Simulation summary

MoGa2 [Cmcm] by r²SCAN → compression modulus 164 GPa
NaW3C2N2 [R3m] by r²SCAN → compression modulus 247 GPa
La6Nb5SiO24 [P-1] by r²SCAN → compression modulus 115 GPa
CsAlAs2Se5 [P1] by r²SCAN → compression modulus 13 GPa
PbLa2TeO8 [P-1] by r²SCAN → compression modulus 131 GPa
Li13Pd10H13 [Pmmm] by r²SCAN → compression modulus 52 GPa
PtSbPo [P2_13] by r²SCAN → compression modulus 97 GPa
Ni5Pt3O12 [R-3] by r²SCAN → compression modulus 212 GPa
SrSnF6 [R-3] by r²SCAN → compression modulus 51 GPa
YNi3Zn9 [C2/m] by r²SCAN → compression modulus 117 GPa
Ag2Ga2TeSe3 [C2] by r2SCAN+rVV10 → compression modulus 56 GPa
T12-Si by r²SCAN → compression modulus 91 GPa [experiment: Si (diamond, Fd-3m): bulk modulus 99 GPa]
Ta14Nb4W6GeS3 [P4mm] by GGA-PBEsol → compression modulus 180 GPa
rocksalt CrN [Fm-3m] by r2SCAN+rVV10 → compression modulus 274 GPa [experiment: bulk modulus 257 GPa (powder, 300 K, synchrotron X-ray diffraction in a large-volume press)]
CuAl2VN4 [I-42m] by r2SCAN+rVV10 → compression modulus 205 GPa
Ba4SnO6 [R-3c] by r²SCAN → compression modulus 84 GPa
chalcopyrite CuAlTe2 by r2SCAN+rVV10 → compression modulus 59 GPa
TaW2Pd [P4/mmm] by r²SCAN → compression modulus 265 GPa
Rh2ZnTe [R-3m] by r²SCAN → compression modulus 151 GPa
Ag2CdGeS4 [Pna21] by r2SCAN+rVV10 → compression modulus 62 GPa
Zr16PbC8BiTe6 [Amm2] by r²SCAN → compression modulus 139 GPa
Hf6Al3Ge4Si3Te2 [I-4m2] by r2SCAN+rVV10 → compression modulus 104 GPa
TbCoGe2 [Cmcm] by r²SCAN → compression modulus 116 GPa
RbInTe2 [I4/mcm] by r2SCAN+rVV10 → compression modulus 21 GPa
chalcopyrite CuAlSe2 [I-42d] by r2SCAN+rVV10 → compression modulus 75 GPa [experiment: bulk modulus 84 GPa (chalcopyrite)]
Na2PoO4 [Pbcn] by r²SCAN → compression modulus 63 GPa
Be2GeTe4 [I-4] by r2SCAN+rVV10 → compression modulus 45 GPa
Ba2MgAl5Si2 [P-4m2] by r²SCAN → compression modulus 56 GPa
KBa3ZnTa3N8 [P21/c] by r²SCAN → compression modulus 78 GPa
Zr3GeO7 [C2/c] by r²SCAN → compression modulus 65 GPa
GdIn23As8Se24 [Cm] by r2SCAN+rVV10 → compression modulus 32 GPa
HgIn2GaSnP5 [C2] by r2SCAN+rVV10 → compression modulus 74 GPa